DFT results

With PBEsol, we obtain for Zr3CN in R-3 (-0.8% uniaxial strain along [0001]) a volume of 14.5 Å³ per atom. With SevenNet-l3i5 (machine-learned potential), we obtain for AuPd in P4/nmm, No. 129 a volume of 16.7 Å³ per atom. With PW91, we obtain for Sn<sub>3</sub>HfSe<sub>8</sub> in Pm-3m, No. 221 (at 2 GPa) an electronic DOS in a window of about ±0.4 eV centered on the Fermi energy of 0.715 states/eV per atom. Calculations on H-LaBO<sub>3</sub> (-2% uniaxial strain along [001]) with PBE yield a m<sub>h</sub>* (harmonic average over directions) of 1.425 m0, a strain energy per atom of 1.375 meV atom⁻¹ and a longitudinal stress in uniaxial tension (+) or compression (−) of -1.469 GPa. With r2SCAN, we obtain for B2 InPd an electronic DOS in a window of about ±0.2 eV centered on the Fermi energy of 0.314 states/eV per atom and an avg. Fermi velocity v<sub>F</sub> of 11.07 10⁵ m/s. With HSE06@PBE, we obtain for ordered Zr<sub>0.75</sub>Hf<sub>0.25</sub>O<sub>2</sub> in P-4m2, No. 115 (+2% biaxial strain in the (001) plane, other dimensions held) a calculated minimum direct band gap of 5.936 eV. Calculations on PdVGe in P4/nmm, No. 129 with PET-MAD-S 1.6 (machine-learned potential) yield a volume of 14.7 Å³ per atom. Calculations on sylvanite (AgAuTe<sub>4</sub>) with r2SCAN yield a volume of 29.4 Å³ per atom. Experiment gives it a volume of 27.81 Å³/atom (diffraction). With MACE-MPA-0 (machine-learned potential), we obtain for ordered Sn<sub>0.75</sub>Si<sub>0.25</sub>O<sub>2</sub> in P2, No. 3 a Hill-averaged shear modulus G<sub>H</sub> of 94.38 GPa, a Hill-averaged Young's modulus of 244.9 GPa, a Poisson's ratio ν<sub>H</sub> in the Hill approximation of 0.297, a longitudinal acoustic velocity (polycrystalline average) of 7.162 km/s, an isotropic aggregate V<sub>S</sub> of 3.847 km/s and a θ<sub>D</sub> from elastic constants of 573.0 K. With PET-OMat-S (machine-learned potential), we obtain for WRuO<sub>5</sub> in I4mm, No. 107 a volume of 17.5 Å³ per atom. With PBE, we obtain for RuCoNiSi6 in P3m1 (+1% biaxial strain in the (0001) plane) an electronic DOS in a window of about ±0.2 eV centered on the Fermi energy of 0.361 states/eV per atom. With GLLB-SC, we obtain for hexagonal GeSb4Te7 in P-3m1 (+2% biaxial strain in the (0001) plane) a calculated minimum direct band gap of 0.292 eV. Calculations on ordered In0.5Ga0.25Al0.25N in P3m1 with PBE yield a Hill-averaged shear modulus G<sub>H</sub> of 70.53 GPa, a Hill-averaged Young's modulus of 182.0 GPa, an elastic stiffness constant C<sub>11</sub> of 240.6 GPa, an elastic stiffness constant C<sub>12</sub> of 96.14 GPa and an elastic stiffness constant C<sub>13</sub> of 84.40 GPa. Calculations on AlGaScN<sub>3</sub> in I4mm, No. 107 with PBEsol yield a volume of 9.8 Å³ per atom. With r2SCAN, we obtain for AgCu5Sn2 in Pmm2 (+0.8% biaxial strain in the (001) plane) an electronic DOS in a window of about ±0.2 eV centered on the Fermi energy of 0.234 states/eV per atom and a ⟨σ<sub>∥</sub>⟩ (tension positive) of 1.260 GPa. With PBEsol, we obtain for La<sub>3</sub>BaAs<sub>3</sub>S in P-6m2, No. 187 a lattice parameter a of 5.147 angstrom, a c-axis lattice parameter of 11.77 angstrom, a volumetric mass density of 4.986 g/cm^3 and a mean nearest-neighbour (NN) spacing of 2.935 angstrom. Calculations on NbZr<sub>2</sub>C<sub>3</sub> in P-3m1, No. 164 with PBE yield a calculated bandgap of 0.00 eV. Calculations on WHfN<sub>2</sub> in P-6m2, No. 187 with PET-OMat-S (machine-learned potential) yield a Hill-averaged shear modulus G<sub>H</sub> of 190.2 GPa, a Hill-averaged Young's modulus of 472.8 GPa, an elastic stiffness constant C<sub>11</sub> of 561.0 GPa, an elastic stiffness constant C<sub>12</sub> of 146.6 GPa, an elastic stiffness constant C<sub>13</sub> of 185.6 GPa and an elastic stiffness constant C<sub>33</sub> of 609.0 GPa. Calculations on NbN in Fm-3m, No. 225 with PBEsol yield an electronic DOS in a window of about ±0.2 eV centered on the Fermi energy of 0.479 states/eV per atom, a Hill-averaged shear modulus G<sub>H</sub> of 136.9 GPa, a Hill-averaged Young's modulus of 361.6 GPa, an elastic stiffness constant C<sub>12</sub> of 146.4 GPa, an elastic stiffness constant C<sub>44</sub> of 79.94 GPa and a Poisson's ratio ν<sub>H</sub> in the Hill approximation of 0.321. Experiment gives NbN (Fm-3m) a shear modulus of 165 GPa (Voigt average of elastic constants measured by neutron scattering), a Young's modulus of 400 GPa (sound velocity), a C12 of 134 GPa (295 K, neutron scattering), a C44 of 117 GPa (295 K, neutron scattering) and a Poisson's ratio of 0.26 (sound velocity). With PBE, we obtain for Hf3Si3N8 in P-6 (remark: doubtful) a m<sub>h</sub>* (harmonic average over directions) of 3.336 m0. Calculations on Ba2ZrPbO6 in P4/mmm with MACE-MPA-0 (machine-learned potential) yield a Hill-averaged shear modulus G<sub>H</sub> of 64.83 GPa, a Hill-averaged Young's modulus of 164.6 GPa, a Poisson's ratio ν<sub>H</sub> in the Hill approximation of 0.270, a longitudinal acoustic velocity (polycrystalline average) of 5.428 km/s, an isotropic aggregate V<sub>S</sub> of 3.048 km/s and a θ<sub>D</sub> from elastic constants of 401.4 K. Calculations on ReMo<sub>3</sub>S<sub>5</sub>Se<sub>3</sub> in P3m1, No. 156 (+2.4% uniaxial strain along [11-20]) with rev-vdW-DF2 yield an electronic DOS in a window of about ±0.4 eV centered on the Fermi energy of 0.298 states/eV per atom, a strain energy per atom of 4.915 meV atom⁻¹ and a longitudinal stress in uniaxial tension (+) or compression (−) of 3.325 GPa. With PBE, we obtain for Sn<sub>3</sub>GeSi<sub>2</sub>N<sub>8</sub> in Pm, No. 6 (remark: doubtful) a m<sub>h</sub>* (harmonic average over directions) of 1.954 m0. With PBE, we obtain for VWO<sub>4</sub> in Cmmm, No. 65 (+1% uniaxial strain along [010]) an electronic DOS in a window of about ±0.2 eV centered on the Fermi energy of 0.434 states/eV per atom, a near-E<sub>F</sub> spin polarization of 59.38 %, a largest local magnetic moment (spin contribution) of 1.684 μB, a strain energy per atom of 1.138 meV atom⁻¹ and a longitudinal stress in uniaxial tension (+) or compression (−) of 3.744 GPa. With MACE-MPA-0 (machine-learned potential), we obtain for AlScLu<sub>2</sub>O<sub>6</sub> in R-3, No. 148 (R-3 order with 64% unlike pairs) an E<sub>form</sub> of -3.53 eV atom⁻¹. Calculations on Sn2BiTaO6 in Pmm2 with LDA (remark: doubtful) yield a m<sub>h</sub>* (harmonic average over directions) of 0.854 m0. With revPBE, we obtain for Cu<sub>2</sub>Ni in Fm-3m, No. 225 a volume of 14.2 Å³ per atom. Calculations on VBiN<sub>2</sub>F<sub>2</sub> in Cmmm, No. 65 (+2.25% shear strain between [001] and [100]) with revTPSS yield a calculated bandgap of 0.00 eV. With rSCAN, we obtain for BiSb in R3m (remark: doubtful: so small a gap may close between the k-points) a calculated bandgap of 0.07 eV. With HSE06@PBE, we obtain for MgCdSe2 in P63mc (on the lattice of MgZnSe2) a calculated bandgap of 2.44 eV. Calculations on WMoP2I2 in Pmc21 (+2% uniaxial strain along [001]) with r2SCAN+D3(BJ) yield a volume of 22.6 Å³ per atom. Calculations on ordered GaTe<sub>0.25</sub>Se<sub>0.75</sub> in P3m1, No. 156 with PBE+D3(BJ) yield a volume of 25.9 Å³ per atom.